{"formula": "(11-20)-oriented SnGeSi4 surface", "sg": "P3m1, #156", "case": "H-capped slab of thickness 6.1 Å", "xc": "DFT (PBE)", "electron affinity χ [eV]": 3.37}
{"formula": "AgSbBr4", "sg": "P2/m, #10", "case": "atomically thin sheet, 3 layers thick", "xc": "SCAN", "electron affinity χ [eV]": 4.73}
{"formula": "(11-20)-oriented CdZnSeTe surface", "sg": "R3m, #160", "case": "t_film = 6.6 Å", "xc": "revPBE+D3", "electron affinity χ [eV]": 3.52}
{"formula": "InAlS3", "sg": "Cm, #8", "case": "atomically thin sheet, 3 layers thick", "xc": "r2SCAN+D4", "remark": "doubtful", "electron affinity χ [eV]": 5.57}
{"formula": "(010)-oriented ordered Ge0.5Si0.5O2 surface", "sg": "Cmmm, #65", "case": "t_film = 12.4 Å", "xc": "HSEsol", "electron affinity χ [eV]": 5.35}
{"formula": "ordered Sn0.75Ge0.25Se2", "sg": "P-3m1, #164", "case": "atomically thin sheet, 1L nanosheet", "xc": "r2SCAN+D3(BJ)", "electron affinity χ [eV]": 5.52}
{"formula": "1T-tin diselenide", "case": "atomically thin sheet, 2 layers thick", "xc": "HSE06@PBE", "electron affinity χ [eV]": 5.15, "expt.": "SnSe2 (P-3m1): electron affinity 5.18 eV (n-type)"}
{"formula": "(110)-oriented rutile tin dioxide surface", "sg": "P42/mnm, #136", "case": "t_film = 16.8 Å", "xc": "SCAN", "electron affinity χ [eV]": 6.67, "expt.": "SnO2 (rutile, P42/mnm): electron affinity 4.5 eV (approximate, from conduction band minimum versus vacuum)"}
{"formula": "HfSSe", "sg": "P3m1, #156", "case": "atomically thin sheet, 3 layers thick", "xc": "HSE06@PBE", "electron affinity χ [eV]": 4.71}
{"formula": "(11-20)-oriented In2NP surface", "sg": "P3m1, #156", "case": "t_film = 3.9 Å", "xc": "DFT (PBE)", "electron affinity χ [eV]": 3.82}
{"formula": "(100)-oriented bismuth vanadate surface", "sg": "P4/nbm, #125", "case": "t_film = 11.2 Å", "xc": "HSE06+D3(BJ)", "electron affinity χ [eV]": 4.99}
{"formula": "cuprite (cuprous oxide)", "case": "(111) surface plane, t_film = 7.4 Å", "xc": "DFT (PBEsol)", "electron affinity χ [eV]": 4.29, "expt.": "Cu2O (cuprite, Pn-3m): electron affinity 3.2 eV"}
{"formula": "(001)-oriented zinc tantalate surface", "sg": "C2, #5", "case": "t_film = 11.7 Å", "xc": "DFT (PBEsol)", "electron affinity χ [eV]": 2.17}
{"formula": "chromium silicon telluride", "sg": "R-3, #148", "case": "atomically thin sheet, 2 layers thick", "xc": "HSE06 hybrid DFT", "electron affinity χ [eV]": 4.42}
{"formula": "(010)-oriented B3N2P surface", "sg": "Cm, #8", "case": "t_film = 5.3 Å", "xc": "PBE+D3(BJ)", "electron affinity χ [eV]": 5.33}
{"formula": "MoSeTe", "sg": "P-3m1", "case": "sheet, 2 layers", "xc": "PBE+D3(BJ)", "electron affinity χ [eV]": 4.36}
{"formula": "AlInGaPSb2", "sg": "C2221", "case": "(110) surface, 5.7 Å film", "xc": "DFT-LDA", "electron affinity χ [eV]": 3.92}
{"formula": "(10-10)-oriented Al6SbAs5 surface", "sg": "P31m, #157", "case": "t_film = 6.1 Å", "xc": "SCAN", "electron affinity χ [eV]": 4.52}
{"formula": "(110)-oriented TiSnSe4 surface", "sg": "Imma, #74", "case": "t_film = 7.8 Å", "xc": "DFT (PBE)", "electron affinity χ [eV]": 5.40}
{"formula": "Al2Ga2Te2SeS", "case": "atomically thin sheet", "xc": "PBE+D3", "remark": "doubtful", "electron affinity χ [eV]": 3.94}
{"formula": "(11-20)-oriented KO3Br surface", "sg": "R3m, #160", "case": "t_film = 11.8 Å", "xc": "r2SCAN+D3(BJ)-ATM", "electron affinity χ [eV]": 2.26}
{"formula": "Li2O", "sg": "Fm-3m", "case": "(110) surface, 8.2 Å film", "xc": "HSE06@PBE", "electron affinity χ [eV]": 1.34}
{"formula": "BN", "sg": "Fmm2", "case": "sheet, 1 layer", "xc": "DFT-LDA", "electron affinity χ [eV]": 1.48, "expt.": "BN (cubic, F-43m): electron affinity -0.3 eV"}
{"formula": "(11-20)-oriented aluminum monoxycarbide surface", "sg": "R3m, #160", "case": "t_film = 9.7 Å", "xc": "DFT (PBEsol)", "electron affinity χ [eV]": 4.85}